First-principles data

Task: estimate the PBEsol result for titanium(IV) oxide in Fm-3m, no. 225 (on the lattice of HfO2).
Answer: elastic stiffness constant C11 400.2 GPa, elastic stiffness constant C12 -15.37 GPa, elastic stiffness constant C44 -1.43 GPa, arithmetic mean of the Voigt and Reuss shear moduli 42.52 GPa and Hill-averaged Young's modulus 114.6 GPa
As measured, unstrained TiO2 (P42/mnm) has a shear modulus of 111.6 GPa (Hill average of measured elastic constants). As measured, unstrained TiO2 (phase not stated) has a Young's modulus of 283 GPa (298 K, isotropic average from single-crystal elastic constants).

Task: estimate the PBE+D3(BJ) result for CaCs2H2Cl2 in P4/mmm, no. 123 (remark: doubtful: the cell is unstable against strain in DFT).
Answer: elastic stiffness constant C11 36.15 GPa, elastic stiffness constant C12 19.92 GPa, elastic stiffness constant C13 -0.38 GPa, elastic stiffness constant C33 10.50 GPa and elastic stiffness constant C44 -5.65 GPa

Task: estimate the rigid-ion Morse (force field) result for barium iron zirconium oxide (BaFe2ZrO6) in P4/mmm, no. 123.
Answer: elastic stiffness constant C11 221.3 GPa, elastic stiffness constant C12 191.4 GPa, elastic stiffness constant C13 97.96 GPa, elastic stiffness constant C33 312.1 GPa and elastic stiffness constant C44 -161.3 GPa

Q: What does PET-OMAD-S (machine-learned potential) give for rock-salt LuSe in Fm-3m?
A: The elastic stiffness constant C11 is 154.6 GPa, the elastic stiffness constant C12 is 15.69 GPa and the elastic stiffness constant C44 is -15.77 GPa.

Q: What does MACE-MPA-0 (machine-learned potential) give for aluminum zinc tin oxide (Al2ZnSnO6) in P-6m2, no. 187?
A: The elastic stiffness constant C11 is 78.53 GPa, the elastic stiffness constant C12 is 394.8 GPa, the elastic stiffness constant C13 is 83.97 GPa, the elastic stiffness constant C33 is 65.33 GPa and the elastic stiffness constant C44 is 45.82 GPa.

Task: estimate the MACE-MPA-0 (machine-learned potential) result for strontium tin selenide (Sr3SnSe) in P3m1, no. 156.
Answer: elastic stiffness constant C11 11.65 GPa, elastic stiffness constant C12 39.36 GPa, elastic stiffness constant C13 2.80 GPa, elastic stiffness constant C33 19.15 GPa and elastic stiffness constant C44 -45.50 GPa

Q: What does MACE-MPA-0 (machine-learned potential) give for MoY2N2O2 in P-6m2, no. 187?
A: The elastic stiffness constant C11 is 187.3 GPa, the elastic stiffness constant C12 is 170.1 GPa, the elastic stiffness constant C13 is 6.09 GPa, the elastic stiffness constant C33 is 222.3 GPa and the elastic stiffness constant C44 is -185.0 GPa.

Q: What does PET-OMAD-S (machine-learned potential) give for NbTaCSi in R3m, no. 160?
A: The elastic stiffness constant C11 is 243.1 GPa, the elastic stiffness constant C12 is 139.9 GPa, the elastic stiffness constant C13 is 168.1 GPa, the elastic stiffness constant C33 is 290.6 GPa and the elastic stiffness constant C44 is -20.77 GPa.

Q: What does PET-MAD-S 1.6 (machine-learned potential) give for Pb2HgS2Se in P3m1?
A: The elastic stiffness constant C11 is 53.82 GPa, the elastic stiffness constant C12 is 74.00 GPa, the elastic stiffness constant C13 is 43.79 GPa, the elastic stiffness constant C33 is 81.21 GPa and the elastic stiffness constant C44 is -20.06 GPa.

Q: What does LDA give for face-centered cubic wolfram (remark: doubtful: the cell is unstable against strain in DFT)?
A: The elastic stiffness constant C11 is 105.8 GPa, the elastic stiffness constant C12 is 417.1 GPa and the elastic stiffness constant C44 is -119.8 GPa.

Task: estimate the MACE-MPA-0 (machine-learned potential) result for RuCo2Al intermetallic in Fm-3m, no. 225.
Answer: elastic stiffness constant C11 210.8 GPa, elastic stiffness constant C12 248.7 GPa and elastic stiffness constant C44 109.6 GPa

Task: estimate the MACE-MPA-0 (machine-learned potential) result for lanthanum scandium oxide in P3m1, no. 156 (remark: doubtful: the cell is unstable against strain in DFT).
Answer: elastic stiffness constant C11 152.2 GPa, elastic stiffness constant C12 132.9 GPa, elastic stiffness constant C13 62.32 GPa, elastic stiffness constant C33 118.0 GPa and elastic stiffness constant C44 45.17 GPa

Task: estimate the PET-OMat-S (machine-learned potential) result for Sr2LuIn in Fm-3m.
Answer: elastic stiffness constant C11 24.74 GPa, elastic stiffness constant C12 25.25 GPa and elastic stiffness constant C44 25.09 GPa

Task: estimate the PET-OMAD-S (machine-learned potential) result for bismuth oxysulphide in I4/mmm, no. 139 (on the lattice of Bi2O2Se).
Answer: elastic stiffness constant C11 147.4 GPa, elastic stiffness constant C12 50.21 GPa, elastic stiffness constant C13 35.17 GPa, elastic stiffness constant C33 116.8 GPa and elastic stiffness constant C44 -16.75 GPa

Q: What does SCAN give for tin(II) oxide in F-43m, no. 216 (remark: doubtful: the cell is unstable against strain in DFT)?
A: The elastic stiffness constant C11 is 71.85 GPa, the elastic stiffness constant C12 is 70.77 GPa and the elastic stiffness constant C44 is -41.10 GPa.

Q: What does PBE give for HfZrO4 in P-4m2?
A: The elastic stiffness constant C11 is 350.6 GPa, the elastic stiffness constant C12 is 220.6 GPa, the elastic stiffness constant C13 is 55.07 GPa, the elastic stiffness constant C33 is 264.1 GPa and the elastic stiffness constant C44 is -2.75 GPa.